Calculated properties

With r2SCAN, we obtain for HfZnAl2 [P4/mmm] a formation enthalpy of -0.42 eV/atom.
With SOGGA, we obtain for YSbO4 [I41/amd] (remark: doubtful: it includes the strain energy of another functional's geometry) a formation enthalpy of -2.27 eV/atom.
With rMS-RPBEl, we obtain for Rb2PtC2 [P-3m1] a formation enthalpy of -0.06 eV/atom.
With SevenNet-0 (machine-learned potential), we obtain for Rb3Cd2Cl7 [I4/mmm] a formation enthalpy of -1.62 eV/atom.
With vdW-DF-cx, we obtain for HfPd [Pmma] a formation enthalpy of -0.64 eV/atom. Experimentally, HfPd (Cmcm) has a formation enthalpy of -134.8 kJ/mol (high-temperature mixing calorimetry at 1400 K).
Calculations on BaSrZnCd3Al2Si2 [P1] with r2SCAN yield a formation enthalpy of -0.29 eV/atom.
Calculations on Zn2SnGeO6 [R3] with HSE06 yield a formation enthalpy of -1.59 eV/atom.
Calculations on Cs2KMoBr3F3 [Fmm2] with r²SCAN+D3(BJ)-ATM yield a formation enthalpy of -2.30 eV/atom.
Calculations on Ni2CuAl4 [I4/mmm] with HSE06 yield a formation enthalpy of -0.46 eV/atom.
Calculations on Ti4ZnInO2 [P-6m2] with HSE06 yield a formation enthalpy of -1.32 eV/atom.
With vdW-DF3-opt1, we obtain for SnPtS2SeTe [P1] (remark: doubtful: it includes the strain energy of another functional's geometry) a formation enthalpy of -0.39 eV/atom.
Calculations on Hf6W3PdAu2 [Cmmm] with WC (remark: doubtful: it includes the strain energy of another functional's geometry) yield a formation enthalpy of -0.32 eV/atom.